Task: estimate the r²SCAN+U result for MnAsO<sub>4</sub> (manganese(III) arsenate) (C2/c, no. 15).
Answer: formation energy -1.62 eV per atom

Task: estimate the r²SCAN+rVV10 result for famatinite Cu<sub>3</sub>S<sub>4</sub>Sb.
Answer: average volume per atom 19.1 Å³ per atom
In the lab, it shows a volume of 19.55 Å³/atom (diffraction).

Q: What does r²SCAN give for AlAuTi (F-43m, no. 216)?
A: The magnetic moment is 0.00 Bohr magnetons per atom.

Task: estimate the r²SCAN result for Rb3KAu2Sb2 (Pm).
Answer: magnetic moment 0.00 Bohr magnetons per atom

Task: estimate the HSE result for BaHg2F6 (I4/mmm).
Answer: computed band gap 3.71 eV

Q: What does r²SCAN+U give for CoCsF<sub>6</sub>Fe (C2/m, no. 12)?
A: The magnetic moment is 0.22 Bohr magnetons per atom.

Q: What does r²SCAN give for NaScSe2 (P-3m1)?
A: The crystal density is 4.04 g/cm³ and the cohesive energy E<sub>c</sub> is 4.36 eV per atom.

Task: estimate the r²SCAN+U result for CsF<sub>3</sub>Fe (P-1, no. 2).
Answer: formation energy -2.75 eV per atom

Q: What does r²SCAN give for CsKPtAs2 (Cmcm)?
A: The magnetic moment is 0.00 Bohr magnetons per atom.

Task: estimate the r²SCAN result for CeGaRu (C2/m, no. 12).
Answer: magnetic moment 0.00 Bohr magnetons per atom

Task: estimate the r²SCAN result for Lu<sub>2</sub>O<sub>5</sub>Re (C2/m, no. 12).
Answer: computed band gap 1.65 eV

Task: estimate the HSE result for Li2CuN (P-3m1).
Answer: computed E<sub>g</sub> (direct) 0.96 eV

Q: What does r²SCAN+U give for AgCoPdCl6 (Cm)?
A: The average volume per atom is 24.2 Å³ per atom.

Task: estimate the GGA-PBE result for HRh<sub>3</sub>Ta (Pm-3m, no. 221).
Answer: average volume per atom 12.2 Å³ per atom

Task: estimate the r²SCAN result for KO<sub>5</sub>PTc (C2/m, no. 12) (without spin polarization).
Answer: computed E<sub>g</sub> (direct) 0.49 eV

Task: estimate the r²SCAN+rVV10 result for cubic cesium antimonide.
Answer: crystal density 4.61 g/cm³, energy above the convex hull of competing phases 5 meV per atom and cohesive energy E<sub>c</sub> 1.86 eV per atom
As measured, it has a density of 4.4 g/cm³ (cubic).

Q: What does r²SCAN give for Cs<sub>2</sub>HfO<sub>3</sub> (Cmcm, no. 63)?
A: The computed band gap is 4.55 eV.

Q: What does r²SCAN+rVV10 give for beta-magnesium molybdate?
A: The formation energy is -2.51 eV per atom.
Experimentally, MgMoO4 (C2/m) has a formation enthalpy of -1400.8 kJ/mol, or -2.4197 eV/atom (298 K).

Task: estimate the r²SCAN result for B<sub>2</sub>CoLaRu<sub>2</sub> (Cmmm, no. 65).
Answer: magnetic moment 0.00 Bohr magnetons per atom

Task: estimate the DD-RSH-CAM with spin-orbit coupling result for As<sub>2</sub>HgNa<sub>4</sub> (R-3m, no. 166).
Answer: computed DD-RSH-CAM E<sub>g</sub>(min. direct) − E<sub>g</sub>(fundamental) 0.19 eV

Q: What does r²SCAN+rVV10 give for LiP<sub>2</sub>Se<sub>6</sub>Ti (R3, no. 146)?
A: The formation energy is -0.68 eV per atom.

Q: What does r²SCAN give for B<sub>4</sub>Co<sub>6</sub>HfLa (Pmmm, no. 47) (remark: the magnetic order is undecided)?
A: The magnetic moment is 0.01 Bohr magnetons per atom.

Q: What does r²SCANh give for AgCsF<sub>6</sub>Mn (Imma, no. 74)?
A: The crystal density is 4.57 g/cm³.

Task: estimate the HSE result for Ba<sub>3</sub>I<sub>3</sub>Sb (Pm-3m, no. 221).
Answer: computed band gap 1.39 eV

Task: estimate the r²SCAN+D3 result for KHg5Cl11 (C2/m).
Answer: magnetic moment 0.00 Bohr magnetons per atom

Q: What does r²SCAN+rVV10 give for BaO<sub>5</sub>PdY<sub>2</sub> (P4/mbm, no. 127)?
A: The average volume per atom is 13.7 Å³ per atom.
Experiment gives BaO5PdY2 (P4/mbm) a volume of 13.78 Å³/atom (diffraction).

Q: What does r²SCAN give for CuGeLu (P6<sub>3</sub>mc, no. 186)?
A: The bulk modulus B<sub>0</sub> is 105 GPa.

Q: What does r²SCAN give for Li<sub>4</sub>O<sub>4</sub>Rh (P4<sub>2</sub>/mcm, no. 132) (remark: the magnetic order is undecided)?
A: The magnetic moment is 0.00 Bohr magnetons per atom.

Q: What does r²SCAN+rVV10 give for HgK<sub>2</sub>Te<sub>2</sub> (I4/mmm, no. 139)?
A: The crystal density is 3.98 g/cm³, the energy above the convex hull of competing phases is 67 meV per atom and the cohesive energy E<sub>c</sub> is 2.34 eV per atom.

Task: estimate the r²SCAN result for As<sub>4</sub>MgMn<sub>5</sub> (P-4m2, no. 115).
Answer: computed E<sub>g</sub> (direct) 0.91 eV

Task: estimate the r²SCAN result for Ni<sub>3</sub>Ti<sub>5</sub> (P6<sub>3</sub>/mcm, no. 193).
Answer: crystal density 6.00 g/cm³, energy above the convex hull of competing phases 31 meV per atom, cohesive energy E<sub>c</sub> 4.95 eV per atom and density of states at the Fermi energy 1.05 per eV per atom

Task: estimate the r²SCAN result for CaNp<sub>2</sub>O<sub>6</sub> (C2/c, no. 15).
Answer: computed band gap 0.84 eV